DFT results

Mn3PdN (Pm-3m), on the lattice of Mn3NiN / rSCAN / computed band gap E<sub>g</sub>: 0.00 eV
Ga<sub>3</sub>PAs<sub>2</sub> (P3m1, trigonal) / PET-OMat-S (machine-learned potential) / average volume per atom: 22.8 Å^3/atom
TiMo5 (P4/mmm), +1% uniaxial strain along [100] / PBE / strain-induced change in total energy: 1.356 meV atom⁻¹ / tension-positive uniaxial stress: 3.045 GPa
TaGeSi (P3<sub>2</sub>12, trigonal), +2% biaxial strain in the (11-20) plane / PBE / average volume per atom: 16.0 Å^3/atom
MoSeTe (Pm, monoclinic), +1.6% biaxial strain in the (001) plane, other dimensions held / rev-vdW-DF2 / ⟨d<sub>NN</sub>⟩: 2.616 angstrom / minimum first-shell distance around Se: 2.549 angstrom / longest Se bond length in the first coordination shell: 2.582 angstrom
rock-salt ScN (Fm-3m, cubic), -1.2% uniaxial strain along [110] / PBEsol / density of states N(E) averaged over approximately E<sub>F</sub> ± 0.2 eV: 0.030 states/eV per atom / strain-induced change in total energy: 2.045 meV atom⁻¹ / tension-positive uniaxial stress: -4.927 GPa
ZrCrN<sub>2</sub> (P-6m2, hexagonal) / MACE-MPA-0 (machine-learned potential) / compression modulus: 202 GPa
NbW<sub>2</sub>TiSe<sub>8</sub> (Pmm2, orthorhombic) / MS2 / density of states N(E) averaged over approximately E<sub>F</sub> ± 0.4 eV: 0.492 states/eV per atom
Li<sub>2</sub>PbTa<sub>2</sub>O<sub>7</sub> (I4/mmm, tetragonal) / PBE / orientationally averaged effective hole mass (harmonic average): 0.973 m_0
MoWS2Se2 (P-6m2) / PBE+D3(BJ) / orientationally averaged effective hole mass (harmonic average): 0.760 m_0
Mo<sub>2</sub>S<sub>3</sub>Se (C2/m, monoclinic), +0.8% biaxial strain in the (100) plane / LDA (remark: doubtful) / CBM effective mass: 0.60 m_0
CoPd (P-6m2) / LAK / density of states N(E) averaged over approximately E<sub>F</sub> ± 0.2 eV: 0.944 states/eV per atom / avg. Fermi velocity v<sub>F</sub>: 3.366 10⁵ m/s / DOS spin polarization near E<sub>F</sub>: -75.60 % / maximum atom-resolved spin moment: 2.188 μB [measured: CoPd (alloy, Fm-3m): ordered moment 2 μB (for Co, neutron diffuse scattering)]